Simulation summary

r2SCAN meta-GGA gives RbHf7N8 (R-3m) a calculated density of 11.89 g/cm3, an energy above the lowest-energy combination of other phases of 28 meV/atom and a cohesive energy (E_coh) of 6.98 eV/atom.

r2SCAN meta-GGA gives NdNi2Ge2 (I4/mmm) (remark: 4f moments left out) a magnetic moment per atom of 0.00 μB/atom.

r²SCAN+rVV10 gives AgW19Te6Se32 (R3) a volume of 23.6 A^3/atom.

r2SCAN meta-GGA gives Hf3Mo6C8 (P-31m) a volume of 11.5 A^3/atom.

r²SCAN+rVV10 gives K2CdO2 (Pbcn) an enthalpy of formation of -1.33 eV/atom.

r²SCAN, against HSE06's band edges gives Zn_{Ga} in langasite-type La3Ga5SnO14 a depth of the deepest CTL from the closest band edge of 1.33 eV and a dopant acceptor ionization energy EA − EV of 1.33 eV.

r2SCAN meta-GGA gives the (401) facet of Be5Ge2Si3N10 (C222) a γ_surf of 2.72 J/m².

r2SCAN meta-GGA predicts that H_{i} in Er5Pd2Cu2 (I4/mmm) (remark: in a cell of 18 atoms) has a H binding energy (one added atom) of 1.18 eV and an excess volume of the cell with one added H atom over the pristine cell of 2.1 Å3.

r2SCAN meta-GGA gives the (110) surface of BaAu3Ga4 (P4/mmm) a γ_surf of 0.78 J/m².

HSE06 hybrid DFT predicts that Li4NiHfO6 (C2) has a calculated energy gap of 2.88 eV.

r²SCAN+rVV10 gives the (001) facet of Ca3SnTe4 (I4/mmm) a γ_surf of 0.43 J/m².

HSE06 hybrid DFT gives RbKAl2Ta2O6F6 (Imm2) a calculated smallest direct gap of 5.92 eV.

r²SCAN+rVV10 gives HgCdZn2Te4 (I-4) an incompressibility of 47 GPa.

r²SCAN+rVV10 predicts that Ta2Co2GaSb (I-42d) has an enthalpy of formation of -0.35 eV/atom.

r2SCAN meta-GGA gives Zr2Fe2GeSi (Pmc2_1) a maximum on-site magnetic moment of 2.46 μB, a saturation magnetization of 0.51 T, a Fermi-level spin polarization magnitude of 15 % and a FM stabilisation energy against the most favourable competing order of 24 meV per magnetic atom.

r²SCAN+rVV10 gives the (11-1) facet of La4LuON4 (C2/m) a γ_surf of 1.12 J/m².

r2SCAN meta-GGA predicts that Ag8AuV7F48 (C2/m) has a calculated density of 4.04 g/cm3, an energy above the lowest-energy combination of other phases of 14 meV/atom and a cohesive energy (E_coh) of 3.96 eV/atom.

HSE06+D3 gives WMoSe2S2 (Cmc2_1) a calculated energy gap of 1.69 eV. When WMoSe2S2 (alloy, P63/mmc) is measured, the optical gap is 1.74 eV (nanostructure, UV-Vis absorbance).

r2SCAN meta-GGA predicts that the (-213) facet of Nd6Mg3O2N2Se6F2 (P-1) has a γ_surf of 0.76 J/m².

r2SCAN meta-GGA predicts that MgHfAs2 (R-3m) has an enthalpy of formation of -0.94 eV/atom.

HSE06 hybrid DFT predicts that KBa5(BO3)3Te (I4/mcm) has an enthalpy of formation of -2.70 eV/atom.

r2SCAN meta-GGA gives the (10-1) facet of La15TcO16Se4S8 (Pm) (remark: may be polar) a γ_surf of 0.74 J/m².

r2SCAN meta-GGA predicts that Sc3GeSe2 (Immm) has a calculated density of 4.90 g/cm3, an energy above the lowest-energy combination of other phases of -19 meV/atom, a cohesive energy (E_coh) of 5.11 eV/atom and a density of states at the Fermi energy of 0.31 per eV per atom.

r²SCAN+rVV10 predicts that Ga3Cl7 (Pna2_1) has a volume of 26.4 A^3/atom. Measurements on Ga3Cl7 (Pna21) find a volume of 27.80 Å³/atom (diffraction).